DFT results

[PET-MAD-S 1.6 (machine-learned potential)] SrYF5 in P-1, #2: formation energy from the elements = -4.22 eV atom⁻¹
[PBEsol+DMFT] TaVN2 in Pmn21, #31: computed bandgap = 0.00 eV
[PET-OMAD-S (machine-learned potential)] Zr5Mo2 in I4/mmm, #139: bulk modulus = 99 GPa
[LDA] Re4S4Te3Se in R3m, #160: volume = 20.1 Å³/atom
[HSE] OsNi5 in Cmmm, #65 (remark: without LO-TO splitting): highest-frequency Γ mode without LO–TO splitting = 276 1/cm
[vdW-DF2] HfAg3S4 in P-43m: lowest zone-center optical phonon frequency (negative if imaginary) = 16.28 1/cm
[HSE] Sc2CrN3 in C2/m, #12 (remark: doubtful: the cell isn't fully relaxed): formation energy from the elements = -1.63 eV atom⁻¹
[SCAN] orthorhombic BaSi2 in Pnma: computed smallest direct gap = 1.190 eV [experiment: BaSi2 (Pnma): smallest direct gap 1.39 eV (film, 500 nm, 295 K, direct absorption edge from photocurrent spectrum)]
[GGA-PBEsol] TiPt2Se4Te2 in P-3m1, #164, ε = +2% along [11-20], all other strain components zero: DOS near E_F (about ±0.2 eV) = 0.369 states/eV per atom, electron spin polarization in an energy window around E_F = 50.50 %, maximum local spin moment = 0.354 Bohr magnetons
[HSE] Zr4W in I4/m, #87: DOS near E_F (about ±0.2 eV) = 0.921 states/eV per atom
[r²SCAN] In3Ga5P2As6 in R3m, #160, +1.6% (0001) biaxial strain: lowest zone-center optical phonon frequency (negative if imaginary) = 27.71 1/cm
[HSE] Gd3Te2Se in P-3m1 (remark: not the ground state): DOS near E_F (about ±0.2 eV) = 0.408 states/eV per atom, electron spin polarization in an energy window around E_F = 29.54 %, G_H = 30.25 GPa, Hill-averaged Young's modulus = 78.89 GPa, stiffness matrix element C11 = 106.8 GPa, stiffness matrix element C12 = 36.38 GPa